Computed values

compound; space group; system; experimental value; functional; remark; result
SiGe; P63/mmc; -; -; LDA; -; "average DOS within approximately ±0.2 eV of the Fermi level 0.355 states/eV per atom; isotropic shear modulus μ (Hill approximation) 32.19 GPa; VRH Young's modulus 85.68 GPa; energy difference ΔE with respect to the Pmma phase 336.6 meV atom⁻¹; ν_H 0.331; aggregate compressional wave velocity V_P 5.122 km/s"
tetragonal titanium aluminum carbide TiAlC₂; P4/mmm; -; -; r2SCAN; -; bulk modulus B_0 227 GPa
Ga3PSb2; I-4m2; -; -; PBEsol; doubtful: the gap is so narrow that the bands may be crossed or inverted; theoretical lowest direct bandgap 0.061 eV
NaCl-type NaH; -; -; refractive index = 1.47 (B1, at 589 nm); PBEsol; -; "mean electronic dielectric constant ε_∞ 3.261; n_avg (long-wavelength limit, mean over directions) 1.806; birefringence n_∥ − n_⊥ relative to the optic axis 0.000"
MnFe2CoPd2; P2/m; on the lattice of MnFe2CoNi2; -; PBE; -; "average DOS within approximately ±0.2 eV of the Fermi level 0.911 states/eV per atom; spin polarization near the Fermi level -34.16 %; maximum local spin moment 3.144 Bohr magnetons"
ZrMoSiGe; Pmmm; at 6 GPa; -; LDA; -; "average DOS within approximately ±0.2 eV of the Fermi level 0.554 states/eV per atom; average Fermi velocity 5.485 10⁵ m/s"
tetragonal TiBaO₃; P4mm; uniaxial [001] strain of -0.5%; TiBaO3 (P4mm): electron mass = 6.5 m_e (n-type); PBE; doubtful; effective mass of electrons 0.65 m0
Ge₂PBr; -; isolated sheet, uniaxial strain of +2.4% parallel to the shortest primitive vector; -; LDA; -; ionisation energy 5.8 eV
Ba2BiTaO6; R-3; -; Ba2BiTaO6 (R-3): band gap = 3.2 eV (film, 40 nm, optical absorption); HSEsol; -; theoretical E_gap 3.5 eV
6H-ZnS; -; uniaxial [0001] strain of -1.5%; -; PET-OMAD-S (machine-learned potential); -; "total energy per atom referenced to zero strain 1.660 meV atom⁻¹; σ_uniaxial (tensile > 0) -1.827 GPa"
Pb2FeNbO6; Pmm2; spins ferromagnetic; -; PBEsol; -; volume per atom 12 Å^3/atom
orthorhombic silver thallium telluride AgTlTe; Pnma; (001) plane strained biaxially by +0.8%; unstrained AgTlTe (Pnma): volume = 27.63 Å³/atom (diffraction); PBE; -; volume per atom 29 Å^3/atom